Calculated properties

Within PET-OMat-S (machine-learned potential), Ag₂BiAsO₆ (C2) (+2.4% uniaxial strain along [100]) is found to have a volume of 14.5 Å³/atom.

Within PBEsol, MgZn₂S₃ (P3m1) (+0.5% biaxial strain in the (0001) plane) is found to have a volume of 20.4 Å³/atom.

LiZrPdIn (F-43m) was studied in PBEsol+SOC, where its hole mass (harmonic mean over directions) equals 0.702 m_e.

Within PBEsol, delafossite PdCoO₂ (R3̄m) (remark: without LO-TO splitting) is found to have a top optical phonon of 687 cm-1. In the lab, it shows a highest zone-centre phonon of 730 cm⁻¹ (delafossite, single crystal).

WMoCuPt (Pmmm) was studied in PET-OMAD-S (machine-learned potential), where its volume equals 14.3 Å³/atom.

Within HSE06, NaTlSeTe (I2₁2₁2₁) (on the lattice of NaInSeTe) is found to have a computed band gap of 1.47 eV.

Within DD-r2SCANH, ilmenite-type MgTiO₃ (-1.5% uniaxial strain along [0001]) is found to have a computed band gap of 5.95 eV. When unstrained MgTiO3 (geikielite, R-3) is measured, the band gap is 3.7 eV.

Hf₄GaPbAs₆ (I4̄2m) was studied in r²SCAN (remark: without LO-TO splitting), where its top optical phonon equals 251 cm-1.

Within vdW-DF3-opt1, ZnCd₄SSe₄ (Imm2) (+1.5% shear strain between [100] and [010]) is found to have a computed smallest direct gap of 0.441 eV.

TaAg2In (F-43m) was studied in PET-OMAD-S (machine-learned potential) (remark: without LO-TO splitting), where its top optical phonon equals 157 cm-1.

Within LDA (VWN), Zr2N2O (I4/mmm) (+1.6% biaxial strain in the (001) plane) is found to have a computed band gap of 1.35 eV.

Within r²SCAN, ZrAuGe₂ (P4/mmm) is found to have a mean Fermi velocity of 6.670 10⁵ m/s.

MnCo (Pm3̄m) was studied in PBEsol+DMFT, where its largest lasting moment of a d shell in the paramagnet equals 3.250 μB and its largest instantaneous moment of a d shell equals 3.477 μB.

Within r²SCAN, WRu₃Ge₄ (R3) is found to have a lattice constant a of 6.920 Å, a lattice constant c of 8.435 Å, a density of 11.07 g/cm³ and a mean distance to the nearest neighbour of 2.449 Å.

AgTlSnClF₅ (P1) was studied in LDA (remark: doubtful: it includes the strain energy of another functional's geometry), where its energy of formation equals -1.94 eV/atom.

M'-type YTaO₄ (-1% biaxial strain in the (010) plane) was studied in EV93, where its mean electronic relative permittivity equals 4.451 and its long-wavelength refractive index (mean over directions) equals 2.110.

B2 CoSi (-2.25% biaxial strain in the (001) plane, other dimensions held) was studied in r²SCAN, where its net moment equals 0.43 μB/atom.

Within r²SCAN, MoSe₃ (P2₁/c) (remark: without LO-TO splitting) is found to have a top optical phonon of 280 cm-1.

HfMoSi (P6̄2m) was studied in HSE06, where its bulk modulus equals 195 GPa.

Within r²SCAN, Sc₄Au₆CuPd (I4mm) is found to have a density of states within about 0.4 eV of the Fermi level of 0.369 states/eV per atom.

Within r²SCAN, La₂Sc₂Sn₂N (I4/mmm) is found to have a density of states within about 0.2 eV of the Fermi level of 0.889 states/eV per atom.

LiClF₂ (P6₃/mmc) was studied in PET-MAD-S 1.6 (machine-learned potential), where its volume equals 13.4 Å³/atom.

Within PBEsol+DMFT, CoAl₄ (I4/mmm) is found to have a largest lasting moment of a d shell in the paramagnet of 0.140 μB, a largest instantaneous moment of a d shell of 1.298 μB and a mass enhancement of the quasiparticles of 1.177.

Au₄Pd₃ (I4/mmm) was studied in SevenNet-l3i5 (machine-learned potential), where its energy of formation equals -0.06 eV/atom.